First-principles data

With PBEsol, quasi-harmonic to first order, we obtain for DyYbMg4Cd2 (space group P-4m2) a mean linear thermal expansivity at 300 K calculated with the PBEsol functional of 20.2 ppm/°C, a thermodynamic Gruneisen parameter γ_th from PBEsol at T = 300 K of 1.58 and a PBEsol thermal pressure coefficient at 300 K of 2.77 MPa/K. With Boltzmann equation in r2SCAN, we obtain for MgS (space group F-43m) a Wigner coherence term as a fraction of the total lattice thermal conductivity at 300 K (r2SCAN, Boltzmann transport) of 0.45 %, a κ_L anisotropy (max/min) at 300 K from the r²SCAN phonon BTE of 1.00, a worst-direction phonon thermal conductivity k_ph at 300 K (Boltzmann transport, r2SCAN) of 43.36 W m-1 K-1, a mean relative spectral width of the phonon modes at 300 K from Boltzmann transport theory at the r²SCAN level of 0.63 % and an avg. lattice thermal conductivity (LTC) at 300 K with the r2SCAN meta-GGA of 43.4 W m-1 K-1. With phonons alone in PBEsol, with the spins held in order, at 300 K, we obtain for Mn4Ni3As4 (space group P-43m) a ρ_ph(300 K) of 37.90 uOhm cm and an electron mean free path due to electron-phonon scattering at 300 K of 4.3 nm. With rev-vdW-DF2, we obtain for SnGeSeS (space group Pmn21) a mass density of 5.23 g/cm^3 and an energy above the convex hull of competing phases of 11 meV atom⁻¹. Calculations on Cs2CaH4 (space group I4/mmm) with HSE06 hybrid DFT yield a volume per atom of 24 Å^3/atom. Calculations on MgAl2O4 spinel with r2SCAN, at 300 K with vibrations yield a r2SCAN volume at 300 K including vibrational effects of 9.55 Å^3/atom. Experiment gives MgAl2O4 (Fd-3m) a volume of 9.87 Å³/atom (diffraction). With r2SCAN+rVV10, we obtain for TiWO4 (space group C2/m) an a-axis plasma energy ħω_p of 0.65 eV, an unscreened plasma frequency along b of 0.75 eV, a c-axis plasma energy ħω_p of 0.89 eV and a largest principal value of the plasma frequency tensor of 0.89 eV. Calculations on PdPt4S5 (space group P42/m) (temperature: 300) with Boltzmann equation in r2SCAN yield an avg. lattice thermal conductivity (LTC) at 300 K with the r2SCAN meta-GGA of 42.7 W m-1 K-1, a worst-direction phonon thermal conductivity k_ph at 300 K (Boltzmann transport, r2SCAN) of 42.37 W m-1 K-1, a κ_L anisotropy (max/min) at 300 K from the r²SCAN phonon BTE of 1.01, a mean relative spectral width of the phonon modes at 300 K from Boltzmann transport theory at the r²SCAN level of 0.30 % and a Wigner coherence term as a fraction of the total lattice thermal conductivity at 300 K (r2SCAN, Boltzmann transport) of 1.00 %.